We ran r2SCAN on the (110) surface of Ag2PdF6 in P42/mnm (ending in F over 2 F, from the bulk band edges) and found that its IP is 7.52 eV.
When CsRb₂SiF₇(210) surface in P4/mbm (top layer Rb, then CsF (out of CsSiF), F, 2 F, Si (out of CsSiF) and 2 F, from the bulk band edges) is calculated with HSE06, the IP is 6.90 eV.
When SrBiO₂Br(130) surface in Cmcm (top layer BiO₂Br, then Sr, from the bulk band edges) is calculated with HSE06, the IP is 5.82 eV.
We ran HSE06 on BaSrAuAs(331) surface in F-43m (top layer half a plane of Au, then Ba, from the bulk band edges) and found that its IP is 3.15 eV.
We ran r2SCAN on LiTaF₆(10-14) surface in R-3 (top layer half a plane of F, then half a plane of F and LiTaF₂, from the bulk band edges) and found that its IP is 10.91 eV.
We ran r2SCAN on the (114) surface of AgAl3As2Se2 in P-4m2 (ending in AgAl3As2Se2 over AgAl3As2Se2, from the bulk band edges) and found that its IP is 5.47 eV.
We ran HSE06 on Mg₅ZnO₆(10-1) surface in C2/m (top layer Mg₅ZnO₆, then Mg₅ZnO₆, from the bulk band edges) and found that its IP is 5.91 eV.
When ZnIn₂SnP₄(110) surface in I-42m (top layer ZnSnP₂, then P, from the bulk band edges) is calculated with r2SCAN, the IP is 5.46 eV.
We ran HSE06 on SrTe₃O₈(100) surface in P4₂/m (top layer half a plane of O, then Te, from the bulk band edges) and found that its IP is 7.04 eV.
When Mg₂Ta₂O₇(001) surface in P-1 (top layer half a plane of O, then O and Mg, from the bulk band edges) is calculated with HSE06, the IP is 8.67 eV.
We ran r2SCAN on Sr₂RhF₇(001) surface in P2₁/c (top layer Sr, then F, F and F, from the bulk band edges) and found that its IP is 5.33 eV.
We ran HSE06 on LiRuF₆(01-12) surface in R-3 (top layer F, then 2 F, from the bulk band edges) and found that its IP is 10.58 eV.
When Sr₂RhF₈(010) surface in C2/m (top layer 2 F, then Sr₂RhF₄, from the bulk band edges) is calculated with r2SCAN, the IP is 7.13 eV.
We ran r2SCAN on ZrF₄(110) surface in P2₁/c (top layer half a plane of F, then F, half a plane of F and F, from the bulk band edges) and found that its IP is 11.22 eV.
We ran r2SCAN on monoclinic LaSc₃(BO₃)₄(001) surface in C2/c (top layer O, then O and B, from the bulk band edges) and found that its IP is 7.07 eV.
We ran r2SCAN+U+rVV10 on alpha-MnC₂O₄·2H₂O(100) surface (top layer H, then O, from the bulk band edges) and found that its IP is 5.09 eV.
When the (001) surface plane of PbCrO(BO₃) in Pnma (top layer Pb, then B, 2 O and O, from the bulk band edges) is calculated with r2SCAN+U, the IP is 3.91 eV.
We ran r2SCAN on ordered Hf₀.₈₇₅Ti₀.₁₂₅O₂(001) surface in P-1 (top layer 2 O, then HfTi, from the bulk band edges) and found that its IP is 6.97 eV.
We ran r2SCAN on Zn₂SnGeAs₄(101) surface in I-4 (top layer half a plane of Zn, then As, from the bulk band edges) and found that its IP is 4.97 eV.
When the (130) surface of SnO in Pmn21 (ending in SnO over SnO, from the bulk band edges) is calculated with r2SCAN+rVV10, the IP is 4.69 eV. As measured, SnO (P4/nmm) has an ionisation energy of 4.65 eV (film, p-type, measured in air, photoelectron spectroscopy in air).
We ran r2SCAN+U on AgCuCrF₆(110) surface in C2/c (top layer Cu (out of CuCrF), then 2 F (out of 3 F), F (out of 3 F), CrF (out of CuCrF) and F, from the bulk band edges) and found that its IP is 6.02 eV.
When FeAs₂(110) surface in Pnnm (top layer As, then As and 2 Fe, from the bulk band edges) is calculated with HSE06, the IP is 5.82 eV.
We ran r2SCAN+rVV10 on ordered InAs₀.₇₅P₀.₂₅(001) surface in Pmm2 (top layer In, then AsP, from the bulk band edges) and found that its IP is 4.53 eV.
When C₁₈H₃₆La₂O₁₈S₆(01-1) surface in P-1 (top layer H (out of CH₂), then H (out of H₂S), half a plane of H, HS (out of H₂S), O, CH (out of CH₂) and CO, from the bulk band edges) is calculated with HSE06, the IP is 6.00 eV.
We ran HSE06 on the (111) surface of Lu2Si2O7 in C2/m (ending in O over LuO, from the bulk band edges) and found that its IP is 7.59 eV.
When the (110) surface of Ag2CdGeTeSe3 in Cm (ending in half a plane of Cd over Se, from the bulk band edges) is calculated with r2SCAN+rVV10, the IP is 5.44 eV.
We ran HSE06 on the (10-1) surface of FeRuO4 in P21/c (ending in 2 O over FeRu, from the bulk band edges) and found that its IP is 8.19 eV.
When AgInMo₂O₈(10-12) surface in P-3m1 (top layer O (out of MoO₄), then MoO₃ (out of MoO₄) and AgIn, from the bulk band edges) is calculated with r2SCAN, the IP is 7.46 eV.
When the (10-2) surface of C9H4MnN2O4 in P21/c (ending in OH over H, from the bulk band edges) is calculated with HSE06, the IP is 6.22 eV.
We ran HSE06 on the (011) surface of PbS in Pnma (ending in Pb over S, from the bulk band edges) and found that its IP is 4.98 eV. Experiment gives PbS (Fm-3m) an ionisation energy of 5 eV (photoemission threshold).
We ran HSE06 on SrZn₂P₂(10-12) surface in P-3m1 (top layer P, then Zn, from the bulk band edges) and found that its IP is 4.52 eV. Experimentally, SrZn2P2 (P-3m1) has an ionisation energy of 5 eV (powder, photoelectron yield spectroscopy).
We ran HSE06 on KVP₂S₇(021) surface in C2 (top layer S, then S and P, from the bulk band edges) and found that its IP is 6.37 eV.